Simulation summary

Q: What does DFT-PBE give for a (10-10) slab of 4H-silicon carbide (#186) (H-passivated thin film, t = 10.7 Å)?
A: The theoretical direct gap Eg,dir is 2.560 eV.
Experimentally, bulk SiC (cubic, F-43m) has a smallest direct gap of 6.0 eV (300 K).

Q: What does DFT-PBE give for SeTe5Zn6 (#5)?
A: The theoretical direct gap Eg,dir is 1.222 eV.

Task: estimate the HSE06@PBE result for a (10-10) slab of 2H-aluminum nitride (10.8-Å-thick slab).
Answer: theoretical direct gap Eg,dir 4.040 eV
When bulk AlN (adamantine, P63mc) is measured, the band gap is 6.2 eV (300 K).

Task: estimate the DFT-PBEsol result for a (11-20) slab of ordered Cd0.5Zn0.5Se (#156) (8.4-Å-thick slab).
Answer: theoretical direct gap Eg,dir 1.653 eV
Measurements on bulk Cd0.5Zn0.5Se (alloy, F-43m) find a band gap of 2.1 eV (experimental value quoted from Adachi's 2009 compilation).

Task: estimate the HSE06@PBE result for the (010) surface of InGa2AlP4 (Cm) (7.8 Å film).
Answer: theoretical direct gap Eg,dir 2.611 eV

Task: estimate the HSE06@PBE result for a (0 0 1) slab of scheelite hafnium germanate (7.8-Å-thick slab).
Answer: theoretical direct gap Eg,dir 5.782 eV

Q: What does PBE+D3 give for a sheet of ordered GaTe0.5Se0.5 (#160) (3 layers thick)?
A: The theoretical direct gap Eg,dir is 0.702 eV.
When GaTe0.5Se0.5 (alloy, monoclinic, C2/m) is measured, the band gap is 1.8 eV (nanostructure, photoluminescence).

Q: What does HSE06@PBE give for a (11-20) slab of LiNbS3 (#161) (9.5-Å-thick slab)?
A: The theoretical direct gap Eg,dir is 2.345 eV.

Q: What does DFT (LDA) give for the (11-20) surface of In3Ga2P4As (R3m) (4.1 Å film)?
A: The theoretical direct gap Eg,dir is 1.959 eV.

Task: estimate the HSE06@PBE result for a (1 1 0) slab of HINaRb (#99) (12.3-Å-thick slab).
Answer: theoretical direct gap Eg,dir 4.217 eV

Task: estimate the DFT-HSE06 result for MgO (Fm-3m).
Answer: theoretical direct gap Eg,dir 6.480 eV
Experiment gives MgO (Fm-3m) a band gap of 7.8 eV.

Q: What does PBE0@PBE give for a (1 1 0) slab of Ge2N2O (#36) (4.9-Å-thick slab)?
A: The theoretical direct gap Eg,dir is 4.311 eV.

Task: estimate the DFT-HSE06 result for a (1 1 0) slab of Ba2Te3 (#109) (9.4-Å-thick slab).
Answer: theoretical direct gap Eg,dir 1.588 eV

Q: What does HSE06@PBE give for BiS3Sb3Te3 (#8)?
A: The theoretical direct gap Eg,dir is 0.323 eV.

Task: estimate the PBE0@PBE result for a sheet of MgCdCl4 (P2/c) (1 layer).
Answer: theoretical direct gap Eg,dir 6.496 eV

Task: estimate the HSE06@PBE result for a (0 0 1) slab of ordered Sn0.5Ge0.5O2 (#88) (8.2-Å-thick slab).
Answer: theoretical direct gap Eg,dir 2.674 eV